Simulation summary

| formula | space group | system | measured | theory | remark | volume [Å3/atom] |
|---|---|---|---|---|---|---|
| Sr2CuO4 | I4/mmm | - | - | SevenNet-0 (machine-learned potential) | - | 13.6 |
| SrCa2Al | P4/mmm | - | - | HSE06 | - | 37.4 |
| ScHfN2 | R-3m | - | - | r2SCAN | - | 11.5 |
| YbCo2 | Fd-3m | +3% biaxial strain in the (001) plane | unstrained YbCo2 (Fd-3m): volume 15.04 Å³/atom (diffraction) | HSE06 | doubtful | 18.0 |
| BaMoSbO6 | P312 | - | - | PBEsol | - | 15.5 |
| NbGe2 | I4/mmm | - | - | r2SCAN | - | 16.3 |
| ZnPSe3 | R-3 | - | - | r²SCAN+D3(BJ) | - | 22.7 |
| Ta4Au | Fmmm | -2% biaxial strain parallel to (010) | - | PET-OMAD-S (machine-learned potential) | - | 17.2 |
| ZrNi5 | Cmmm | uniaxial [010] strain of -0.8% | - | EAM (force field) | - | 12.0 |
| Ga4NAs2Sb | I-42m | at 1 GPa | - | r2SCAN | - | 20.2 |
| V2Si | I4/mcm | - | - | HSE06 | - | 12.9 |
| Mg2Pd2Al | C2/m | - | - | MACE-MPA-0 (machine-learned potential) | - | 17.7 |
| ε-Au3In | - | - | volume 17.98 Å³/atom (diffraction) | PBEsol | - | 17.9 |
| K2InCl5 | C2 | - | - | PET-MAD-S 1.6 (machine-learned potential) | - | 34.6 |
| Ge3Si2 | R-3m | - | - | optB88-vdW | - | 22.6 |
| A-type Y2O3 | P-3m1 | - | Y2O3 (Ia-3): volume 14.87 Å³/atom (diffraction) | PBEsol | - | 13.2 |